compound, space group, system, functional, remark, result, lab value
Fe3Ge, #225, -, HSE06, -, density of states within about 0.4 eV of the Fermi energy 0.584 states/eV per atom; spin polarization near EF -64.08 %; largest on-site spin moment 3.060 Bohr magnetons, "Fe3Ge (Pm-3m): ordered moment = 2.2 μB (for Fe, by magnetisation measurements)"
ordered W1.5Mo1.5Al, #25, -, HSE06, -, density of states within about 0.4 eV of the Fermi energy 0.343 states/eV per atom, -
Ti2NbSn, #225, "point defect Ti_Sn^×, 32-atom cell", PBEsol, -, density of states within about 0.4 eV of the Fermi energy 0.967 states/eV per atom, -
ordered ScTe0.5Se0.5, #187, -, PBEsol, -, density of states within about 0.4 eV of the Fermi energy 0.725 states/eV per atom, -
Sc5AsTe5, C2/m, -, SOGGA, -, density of states within about 0.4 eV of the Fermi energy 0.405 states/eV per atom, -
Sr8Pd5Au, #82, "point defect Ca_Sr (next to 1 Au and 2 Pd), 1 in 16", HSE06, -, density of states within about 0.4 eV of the Fermi energy 0.420 states/eV per atom, -
V3Ru5, Pbam, "Mo substituting for V (8-fold site), 1 in 12", HSE06, -, density of states within about 0.4 eV of the Fermi energy 0.312 states/eV per atom, -
Zr4CuC2, #63, -, MS1, -, density of states within about 0.4 eV of the Fermi energy 0.597 states/eV per atom, -
Ti3NbGe8, #21, "point defect Zr_Ti (site 2 of 2), 1 in 6", HSE12s, -, density of states within about 0.4 eV of the Fermi energy 0.256 states/eV per atom, -
YCuIn5, #123, "point defect Cu_In^× (12-fold site), 28-atom cell", HSEsol, -, density of states within about 0.4 eV of the Fermi energy 0.373 states/eV per atom, -
Nb2Mo2S5Se3, #1, -, rMS-RPBEl, -, density of states within about 0.4 eV of the Fermi energy 0.545 states/eV per atom, -
Ta4AlC3, P63/mmc, "O substituting for C (site 2 of 2), 16.7% O", r2SCAN, "doubtful: the cells may differ in a second way, such as a distortion that only some of them made, so their differences needn't come from the stated change", density of states within about 0.4 eV of the Fermi energy 0.344 states/eV per atom, -
TiRuSi, #62, -, HISS, -, density of states within about 0.4 eV of the Fermi energy 0.134 states/eV per atom, -
YPt4Ga2Al, R-3m, "In substituting for Al, 1 in 4", PBEsol, -, density of states within about 0.4 eV of the Fermi energy 0.306 states/eV per atom, -
Ta4NbMo2, #65, -, r2SCAN, -, density of states within about 0.4 eV of the Fermi energy 0.854 states/eV per atom; formation energy referenced to the P6/mmm phases of Ta4Nb3 and Ta4Mo3 -5.087 meV/atom, -
ZrCoZn4, #51, "point defect V_Co^×, 24-atom cell", r2SCAN, -, density of states within about 0.4 eV of the Fermi energy 0.503 states/eV per atom, -